Calculated properties

Within PET-OMat-S (machine-learned potential), CrTiTaN3 (#164) is found to have a K0 of 247 GPa.

Within MACE-MPA-0 (machine-learned potential), Fe3Cu4In (#47) is found to have a K0 of 126 GPa.

Within SevenNet-0 (machine-learned potential), HfGeSi2O8 (#47) is found to have a K0 of 244 GPa.

Within SevenNet-l3i5 (machine-learned potential), BiTaN2Cl2 (Cmmm) is found to have a K0 of 110 GPa.

B2NP (#160) was studied in DFT (PBE), where its K0 equals 212 GPa.

ZrTaGe2Si2 (#5) was studied in MACE-MPA-0 (machine-learned potential), where its K0 equals 171 GPa.

PdCuNiSn (#25) was studied in PET-OMat-S (machine-learned potential), where its K0 equals 140 GPa.

rock-salt niobium mononitride was studied in optB88-vdW, where its K0 equals 306 GPa. Experiment gives NbN (Fm-3m) a bulk modulus of 319 GPa (on a polycrystal).

NbC (P-6m2) was studied in DFT (PBE), where its K0 equals 269 GPa. Experiment gives NbC (Fm-3m) a bulk modulus of 296 GPa.

AsSbSTe2 (#160) was studied in PET-OMat-S+D3(BJ) (machine-learned potential), where its K0 equals 40 GPa.

Within DFT (PBEsol), WZ aluminum arsenide is found to have a K0 of 72 GPa. In the lab, AlAs (zincblende, F-43m) shows a bulk modulus of 77 GPa.

PbGe2S3 (#164) was studied in DFT (PBE), where its K0 equals 59 GPa.

Sn3Si5 (P3m1) was studied in PET-OMat-S (machine-learned potential), where its K0 equals 57 GPa.

Within PET-OMat-S+D3(BJ) (machine-learned potential), CuPt-ordered Ga2PAs (#160) is found to have a K0 of 75 GPa.

Within MACE-MPA-0 (machine-learned potential), NaAlGe (#216) is found to have a K0 of 42 GPa.

CsCrS2 (R-3m) was studied in DFT (PBEsol), where its K0 equals 60 GPa.